First-principles data

* CuLaO$_2$ in R$\bar{3}$m, #166: PBEsol (remark: doubtful) hole mass (harmonic mean over directions) 1.296 m_e
* Y6Cu2AlIn3 in I4mm: r²SCAN+SOC density of states within about 0.4 eV of the Fermi level 0.603 states/eV per atom
* Sr$_2$CoZnO$_2$Se$_2$ in P3m1, #156: BLYP (remark: not the ground state; doubtful: it includes the strain energy of another functional's geometry) formation energy -1.85 eV per atom
* In4NP2As in Pmm2: PET-OMAD-S (machine-learned potential) shear modulus (Hill average) 30.91 GPa, Young's modulus (Hill average) 81.26 GPa, Poisson's ratio (Hill average) 0.315, Vickers hardness (empirical estimate) 4.667 GPa, longitudinal speed of sound in a polycrystal 4.573 km/s, transverse speed of sound in a polycrystal 2.379 km/s
* PdPt$_2$Cu in P4/mmm, #123: HISS highest zone-centre vibration of the computed cell 241.8 cm⁻¹
* Na$_2$MgTiSe$_4$ in I$\bar{4}$, #82, under 1 GPa: r²SCAN+rVV10 (remark: doubtful: it relaxed to a cell whose proportions differ from the given one's by over 8%) calculated band gap 2.12 eV
* FePtAl$_2$ in P4/mmm, #123: LDA lowest optical phonon at the zone centre (negative if imaginary) 137.4 cm⁻¹
* LaY3Pd4O10 in Pm, +2.4% biaxial strain in the (001) plane: LDA calculated smallest direct gap 1.032 eV
* NaBiSe$_2$ in R$\bar{3}$m, #166: PBEsol formation energy -0.73 eV per atom
* NdPdGa6 in P4/mmm: HSEsol density of states within about 0.2 eV of the Fermi level 0.504 states/eV per atom, spin polarisation near the Fermi level 48.21 %, largest spin moment on one atom 3.492 μB
* Sc$_2$PdGa$_3$ in P3m1, #156: r2SCAN volume 18.0 Å³ per atom
* Sr2GaBiO6 in C2/m, on the lattice of Sr2AuBiO6: HLE16 (remark: doubtful) mean electronic relative permittivity 4.149, long-wavelength refractive index (mean over directions) 2.037
* LaPtNiZn in R3m: PBEsol resistivity from phonons at 300 K (in the basal plane) 17.91 μΩ cm, resistivity from phonons at 300 K (along c) 40.20 μΩ cm, electron-phonon coupling constant λ 0.316, electrons' mean free path at 300 K 7.218 nm
* Gd$_2$BiO$_2$ in I4/mmm, #139, (001) in-plane biaxial strain of +1%: PBEsol lattice constant a 3.910 Å, lattice constant c 13.39 Å, density 9.011 g/cm³, mean distance to the nearest neighbour 2.511 Å, shortest distance from Gd to its first shell of neighbours 2.250 Å, longest distance from Gd to its first shell of neighbours 2.250 Å [measured: unstrained Gd2BiO2 (I4/mmm): a = 3.918 Å (powder)]
* Al2In in C2/m: PBEsol density of states within about 0.2 eV of the Fermi level 0.437 states/eV per atom, shear modulus (Hill average) 12.22 GPa, Young's modulus (Hill average) 34.28 GPa, Drude plasma energy (mean over directions) 11.70 eV, resistivity times mean free path, ρλ (mean over directions) 5.603 10⁻¹⁶ Ω m², Poisson's ratio (Hill average) 0.403
* Mn$_2$CoZn in P4mm, #99, (100) in-plane biaxial strain of +0.75%: LDA net magnetic moment 1.93 μB per atom
* Zn$_3$BiClI$_2$ in Pm, #6: r2SCAN mean electron effective mass 0.12 electron masses
* ZrVW in P4/nmm, #129: MACE-MPA-0 (machine-learned potential) formation energy 0.06 eV per atom
* Mg$_2$OS in Pmmn, #59, (001) in-plane biaxial strain of +0.8%: HSE06 calculated band gap 4.37 eV
* La$_4$N$_2$Te$_3$ in C2/c, #15: N12-SX calculated band gap 1.78 eV
* La$_2$Rh$_4$NiPdB$_2$ in I4/mmm, #139, ε_[001] = -3%, uniaxial: PBEsol lowest optical phonon at the zone centre (negative if imaginary) 40.50 cm⁻¹
* ZnLaPt in P4/nmm, #129: PBEsol formation energy -0.80 eV per atom
* MgZrN$_2$ in R$\bar{3}$m, #166, (0001) in-plane biaxial strain of +2%: LC-ωPBE calculated band gap 6.97 eV
* Pt$_2$CuIn in Cmmm, #65: r2SCAN density of states within about 0.2 eV of the Fermi level 0.282 states/eV per atom, mean Fermi velocity 8.461 10⁵ m/s, shear modulus (Hill average) 61.49 GPa, Young's modulus (Hill average) 166.1 GPa, Drude plasma energy (mean over directions) 6.155 eV, resistivity times mean free path, ρλ (mean over directions) 11.76 10⁻¹⁶ Ω m²